1. C40 chromium disilicide [P6$_2$22]: optB88-vdW volume 12 Å³/atom; vs measured: volume = 12.02 Å³/atom (diffraction)